{"compound": "monoclinic Rb5HBr3F", "space_group": "Cm", "method": "DFT-HSE06", "V/N [Å^3/atom]": 35.8}
{"compound": "orthorhombic WNb2C3 (tungsten niobium carbide)", "space_group": "Amm2", "system": "lattice parameters set to WMo2C3 values", "method": "DFT-HSE06", "density of electronic states g(E) within roughly 0.2 eV on either side of the Fermi level [states/eV per atom]": 0.410}
{"compound": "Ba2Pt3", "space_group": "P-3m1", "method": "DFT-r2SCAN", "density [g/cm^3]": 8.270, "mean distance to the closest neighbouring atom [Å]": 2.765, "lattice constant a [Å]": 4.602, "unit-cell edge length c [Å]": 9.413, "mean interatomic distance between platinum and its 6 nearest neighbouring atoms [Å]": 2.714}
{"compound": "rhombohedral GaZrCN", "space_group": "R3m", "method": "DFT-r2SCAN", "remark": "doubtful", "conduction-band effective mass [mₑ]": 0.78}
{"compound": "Al4Se3S3", "space_group": "Cm", "method": "r2SCAN+D3(BJ)", "V/N [Å^3/atom]": 21.1}
{"compound": "VRhGe", "space_group": "F-43m", "method": "CAM-B3LYP", "lowest zone-center optical phonon frequency (negative if imaginary) [1/cm]": 232.5}
{"compound": "orthorhombic AgCNS", "space_group": "Pnnm", "system": "-3% biaxial strain in the (001) plane", "method": "DFT-PBEsol", "lowest zone-center optical phonon frequency (negative if imaginary) [1/cm]": 16.54, "orientationally averaged electronic relative permittivity ε_r,∞": 4.222, "n_∞ (orientational average)": 2.055}
{"compound": "monoclinic Os2S5 (osmium sulfide)", "space_group": "C2/m", "method": "MACE-MPA-0 (machine-learned potential)", "Hill shear modulus [GPa]": 22.77, "modulus of elasticity (Hill average) [GPa]": 59.93, "Poisson's ratio (Voigt–Reuss–Hill average)": 0.316, "longitudinal sound speed in the polycrystalline material [km/s]": 3.666, "transverse wave speed c_T in a polycrystalline solid [km/s]": 1.902, "elastic-constant Debye temperature T_D [K]": 232.1}
{"compound": "Ti2NbSb", "space_group": "P4/mmm", "method": "DFT (LDA)", "density of electronic states g(E) within roughly 0.2 eV on either side of the Fermi level [states/eV per atom]": 0.778, "mean carrier speed at the Fermi energy [10⁵ m/s]": 3.248}
{"compound": "CuSn", "space_group": "P21/m", "method": "DFT-PBEsol", "density of electronic states g(E) within roughly 0.2 eV on either side of the Fermi level [states/eV per atom]": 0.345, "mean carrier speed at the Fermi energy [10⁵ m/s]": 10.41}
{"compound": "cubic ZrRhSb (zirconium rhodium antimonide)", "space_group": "F-43m", "method": "DFT-r2SCAN", "V/N [Å^3/atom]": 20.8}
{"compound": "tetragonal K2Ca2BiAs (potassium calcium bismuth arsenide)", "space_group": "P4mm", "method": "optB88-vdW", "remark": "doubtful", "reciprocal of the direction-averaged inverse hole effective mass [mₑ]": 1.915}
{"compound": "tetragonal Rb2NaLiSe2 (rubidium sodium lithium selenide)", "space_group": "P-4m2", "method": "evGW@r2SCAN", "computed E_g (direct) [eV]": 4.680}
{"compound": "Ag2HgGeS4", "space_group": "I-42m", "method": "DFT (LDA)", "remark": "without LO-TO splitting", "maximum zone-center phonon frequency (no LO-TO splitting) [1/cm]": 368}
{"compound": "tetragonal Ti2Co intermetallic", "space_group": "I4/mcm", "method": "DFT-HSE06", "V/N [Å^3/atom]": 14.6, "observed": "Ti2Co (Fd-3m): volume 12.70 Å³/atom (diffraction)"}
{"compound": "orthorhombic Al3N2P", "space_group": "Imm2", "method": "PET-OMat-S (machine-learned potential)", "E_f [eV per atom]": -0.99}
{"compound": "Be2SSe", "space_group": "I-42d", "method": "DFT-PBEsol", "V/N [Å^3/atom]": 15.5}
{"compound": "tetragonal CuSc2ZrO (copper scandium zirconium oxide)", "space_group": "P4/mmm", "method": "DFT-r2SCAN", "V/N [Å^3/atom]": 16.3}
{"compound": "monoclinic In2AlGaAs2Sb2", "space_group": "Pm", "system": "under biaxial strain of -1.5% in the (001) plane", "method": "DFT-HSE06", "computed E_g (direct) [eV]": 0.537}
{"compound": "orthorhombic HF (hydrogen fluoride)", "space_group": "Cmc21", "system": "under 1 GPa", "method": "HSE06+D3", "computed E_g (direct) [eV]": 10.49}
{"compound": "tetragonal BaAl2Se4 (barium aluminum selenide)", "space_group": "I4/m", "method": "MACE-MPA-0 (machine-learned potential)", "remark": "without LO-TO splitting", "maximum zone-center phonon frequency (no LO-TO splitting) [1/cm]": 403}
{"compound": "monoclinic Ti2TaMo3 intermetallic", "space_group": "P2/m", "method": "DFT-HSE06", "density of electronic states g(E) within roughly 0.2 eV on either side of the Fermi level [states/eV per atom]": 0.895}
{"compound": "tetragonal MgTaPt2 intermetallic", "space_group": "P4/mmm", "method": "DFT-r2SCAN", "E_f [eV per atom]": -0.80}
{"compound": "orthorhombic MgSn3O4 (magnesium tin oxide)", "space_group": "Amm2", "method": "r2SCAN+rVV10", "density [g/cm^3]": 5.401, "mean distance to the closest neighbouring atom [Å]": 2.090, "lattice constant a [Å]": 3.832, "b-axis length [Å]": 7.484, "unit-cell edge length c [Å]": 9.530, "avg. NN distance at the Mg site (4 neighbors) [Å]": 1.998}
{"compound": "tetragonal Rb2PdH2 (rubidium palladium hydride)", "space_group": "I4/mmm", "system": "lattice parameters set to Cs2PdH2 values", "method": "DFT-PBEsol", "computed E_g (direct) [eV]": 1.189}
{"compound": "Li3PSe4", "space_group": "P-43m", "method": "DFT-HSE06", "bulk modulus K [GPa]": 10}
{"compound": "tetragonal AgAu5Cd2 intermetallic", "space_group": "I4/mmm", "system": "lattice parameters set to AgAu5In2 values", "method": "HISS", "remark": "doubtful: it relaxed to a cell whose proportions differ from the given one's by over 8%", "density of electronic states g(E) within roughly 0.2 eV on either side of the Fermi level [states/eV per atom]": 0.219}
{"compound": "tetragonal Ba2Zn2AsSbF2", "space_group": "P4mm", "system": "uniaxially strained by -1.5% along [100]", "method": "DFT-PBEsol", "ΔE vs. the undeformed cell [meV atom⁻¹]": 0.915, "σ (uniaxial, tension positive) [GPa]": -1.077}
{"compound": "monoclinic MgAgAl4 intermetallic", "space_group": "C2/m", "system": "+2.4% biaxial (001) strain at constant perpendicular cell length", "method": "PET-OMat-S (machine-learned potential)", "remark": "without LO-TO splitting", "maximum zone-center phonon frequency (no LO-TO splitting) [1/cm]": 278}
{"compound": "tetragonal BeCu2Cl4 (beryllium copper chloride)", "space_group": "I-42m", "method": "HSE03", "lowest zone-center optical phonon frequency (negative if imaginary) [1/cm]": 58.58}
{"compound": "tetragonal Cd4S2SeTe", "space_group": "I-42m", "method": "TPSSh", "computed bandgap [eV]": 1.43}
{"compound": "Cs2HfBrI5", "space_group": "I4mm", "method": "AM05", "orientationally averaged electronic relative permittivity ε_r,∞": 3.896, "n_∞ (orientational average)": 1.974, "optical birefringence (extraordinary minus ordinary)": -0.046}